First-principles data

Calculations on Mg1 O2 Zn1 (P4/nmm, tetragonal) with r2SCAN0 yield a theoretical minimum direct energy gap of 5.970 eV. When Mg1 O2 Zn1 (alloy, P63mc) is measured, the band gap is 4.5 eV (film).
With TASK, we obtain for As1 Ga4 P2 Sb1 (P3m1, trigonal) a theoretical minimum direct energy gap of 0.245 eV.
Calculations on FrCs2I3Br6 (C2/m) (on the lattice of FrCs2I3Cl6) with DD-RSH-CAM yield a theoretical minimum direct energy gap of 3.778 eV.
With DFT-HSE06, we obtain for Al2 S1 Se1 (Pmn21, orthorhombic) a theoretical minimum direct energy gap of 2.503 eV.
Calculations on Cd1 Se3 Te1 Zn3 (P3m1, trigonal) with DFT-HSE06 yield a theoretical minimum direct energy gap of 1.390 eV.
With QSGW, we obtain for BaSrYAsO6 (F-43m) a theoretical minimum direct energy gap of 7.120 eV.
With DFT-HSE06, we obtain for NbFeSb (F-43m) a theoretical minimum direct energy gap of 2.134 eV.
With DFT-HSE06, we obtain for Al3 In2 N7 Sc2 (R3m, rhombohedral) a theoretical minimum direct energy gap of 2.745 eV and a harmonic average of the effective mass of holes over crystal directions of 0.624 m_e.
Calculations on cubic gallium antimonide (at 4.5 GPa) with DFT-HSE06 yield a theoretical minimum direct energy gap of 1.392 eV. Experiment gives GaSb (F-43m) at ambient pressure a band gap of 0.67 eV (298 K).
Calculations on scheelite-type zirconium germanate (at 15 GPa) with HSE06@PBE yield a theoretical minimum direct energy gap of 6.410 eV.
Calculations on NaAgHgSiSeTe3 (P1) with DFT-HSE06 yield a theoretical minimum direct energy gap of 1.221 eV.
With DFT-r2SCAN, we obtain for Al1 B1 N2 (P-4m2, tetragonal) (at 7.5 GPa) a theoretical minimum direct energy gap of 3.642 eV.
With DFT-r2SCAN, we obtain for Br1 Cl1 F4 Hf1 K2 (Cm, monoclinic) (at 3 GPa) a theoretical minimum direct energy gap of 5.645 eV.
With HSE12s, we obtain for bixbyite indium(III) oxide (Ia-3, cubic) (+2.4% biaxial strain in the (001) plane) a theoretical minimum direct energy gap of 2.717 eV. In experiments on unstrained In2O3 (cubic, Ia-3), the band gap is 2.8 eV.
With DFT-HSE06, we obtain for CuInTe2 (Pmn21) a theoretical minimum direct energy gap of 0.318 eV and a harmonic average of the effective mass of holes over crystal directions of 0.391 m_e. As measured, CuInTe2 (I-42d) has a band gap of 0.95 eV. As measured, CuInTe2 (I-42d) has a hole mass of 0.78 m_e (single crystal, density-of-states mass from hole concentration against temperature).
Calculations on Ba2 Ca1 Se3 (P-3m1, trigonal) with LC-ωPBE yield a theoretical minimum direct energy gap of 8.219 eV.
With HISS, we obtain for Hg4 Mg2 Se5 Te1 (P3m1, trigonal) a theoretical minimum direct energy gap of 0.386 eV and a harmonic average of the effective mass of holes over crystal directions of 0.226 m_e.
With DFT-r2SCAN, we obtain for Ga1 N4 Sc3 (Cmmm, orthorhombic) a theoretical minimum direct energy gap of 0.905 eV.
Calculations on As3 Bi1 Ga4 (P-43m, cubic) with DFT-HSE06 yield a theoretical minimum direct energy gap of 0.225 eV.
With AM05, we obtain for w-boron nitride a theoretical minimum direct energy gap of 8.237 eV. In experiments on BN (hexagonal (layered), P63/mmc), the smallest direct gap is 6.42 eV (film, 300 K, photocurrent excitation spectroscopy).
Calculations on CuAl3P2Se2 (P-4m2) with DFT-PBEsol yield a theoretical minimum direct energy gap of 0.900 eV.
Calculations on bismuth oxyselenide (Bi2O2Se) (I4/mmm, tetragonal) with TM yield a theoretical minimum direct energy gap of 1.530 eV.
Calculations on Cd2 Hg1 S2 Te1 (P3m1, trigonal) with DFT-HSE06 yield a theoretical minimum direct energy gap of 0.203 eV, a VRH shear modulus G of 16.79 GPa, a modulus of elasticity (Hill average) of 45.31 GPa, an elastic tensor component C11 of 77.04 GPa, an elastic tensor component C12 of 37.25 GPa and an elastic tensor component C13 of 34.03 GPa.
Calculations on wurtzite beryllium sulfide (at 1.5 GPa) with DFT-r2SCAN yield a theoretical minimum direct energy gap of 5.659 eV.
With PBEsol0+SOC, we obtain for MgHgSn2As3P (P1) (+2.25% biaxial strain in the (001) plane) a theoretical minimum direct energy gap of 1.112 eV, a strain energy of 6.397 meV atom⁻¹ and an avg. in-plane stress (+ = tension) of 1.683 GPa.
Calculations on Ba2AuSb (Fm-3m) with PBEsol+D3 yield a theoretical minimum direct energy gap of 0.839 eV.
Calculations on Al2 Ru1 Zr1 (F-43m, cubic) with DFT-HSE06 yield a theoretical minimum direct energy gap of 0.652 eV.
With HISS, we obtain for Sn2GeSi (C2) (remark: doubtful) a theoretical minimum direct energy gap of 1.035 eV.
With GW (G0W0@r2SCAN), we obtain for KInW2O8 (P-3m1) a theoretical minimum direct energy gap of 7.042 eV.
With DFT-r2SCAN, we obtain for Cd1 Cu2 Se1 Si1 Te3 (Cm, monoclinic) a theoretical minimum direct energy gap of 0.658 eV.
With DFT (LDA), we obtain for magnesium aluminate (MgAl2O4) (Imma, orthorhombic) (on the lattice of MgGa2O4) a theoretical minimum direct energy gap of 3.968 eV.
Calculations on Pt1 S2 Se1 Sn1 (C2/m, monoclinic) with DD-RSH-CAM yield a theoretical minimum direct energy gap of 1.971 eV.